| Crystal | Symmetry | Case | lab value | Functional | Remark | Result |
|---|---|---|---|---|---|---|
| Ga2Se5 | I4/m | - | - | r2SCANh | - | theoretical smallest direct gap 2.44 eV; theoretical SOC-corrected band gap 2.38 eV; crystallographic density Dx 5.02 g/cm³; ΔE vs. competing phases 57 meV/atom |
| PdHg | P6₃/mmc, no. 194 | - | PdHg (P4/mmm): volume = 16.91 Å³/atom (diffraction) | r2SCAN | - | cell volume per atom 20.6 Å³/atom |
| NbVTe2Cl6O2F8 | Cm | - | - | r2SCAN+rVV10 | - | bulk modulus 22 GPa |
| ZrNbBi₂ | P4mm, no. 99 | - | - | r2SCAN+D4 | - | formation energy per atom -0.22 eV atom⁻¹ |
| NaCdSb | Pnma, no. 62 | - | - | r2SCAN | - | bulk modulus 36 GPa |
| NaSmRhTaO6 | P21/m | - | - | HSE06, on the structure from r2SCAN | - | optical dielectric constant ε∞ calculated with HSE06 5.23 |
| Ba3AlO4F | Pnma | - | - | r2SCAN | - | formation energy per atom -3.24 eV atom⁻¹ |
| Mn₃ScO₆ | Ia3̄, no. 206 | - | - | r2SCAN | without LO-TO splitting | top zone-centre optical mode 717 cm^-1 |
| YBi₃O₆ | Ia3̄, no. 206 | - | - | r2SCAN with the gap of HSE06, with independent particles | - | Im(ñ) of the film at 193 nm 1.63; n_film(193 nm) 2.64 |
| Cs2Te2S | Pnma | - | - | r2SCAN | - | bulk modulus 11 GPa |
| B₅CN₄ | R3m, no. 160 | - | - | r2SCAN | - | G-modulus 367 GPa; tensile modulus 829 GPa |
| LiLu₂AgMg₈S₁₂ | C2, no. 5 | - | - | HSE06 | - | theoretical smallest direct gap 3.62 eV |
| TbAl₂Ge₂(011̄3) slab | P3̄m1, no. 164 | - | - | r2SCAN | - | workfunction 4.14 eV |
| CdZnO2 | Pna21 | - | - | r2SCAN, an upper bound | - | energy gain from the polar distortion 48.4 meV/atom; polarization switching barrier 48.4 meV/atom |
| Na₅Mn₂AlF₁₂ | P2₁/c, no. 14 | - | - | r2SCAN+U | - | cell volume per atom 12.1 Å³/atom |
| Mg2TeSe | I-42d | temperature: 300 | - | Boltzmann equation in PET-MAD, on a structure that the potential relaxed and DFT didn't | - | MLIP-BTE fraction of phonon thermal conductivity arising from intermode tunneling at room temperature 1.26 %; fractional four-phonon scattering rate Γ4/Γ_tot of heat-carrying phonons at room temperature from the Boltzmann transport equation (BTE) using an ML interatomic potential 14.1 %; mean free path above which phonons carry half of the heat at room temperature (Boltzmann transport, machine-learned potential) 122.3 nm; κL along a at room temperature (MLIP, BTE) 11.86 W/(m·K); MLIP-BTE κl ∥ b at room temperature 11.86 W/(m·K); c-axis lattice thermal conductivity at room temperature from the Boltzmann transport equation with a machine-learned potential 10.88 W/(m·K) |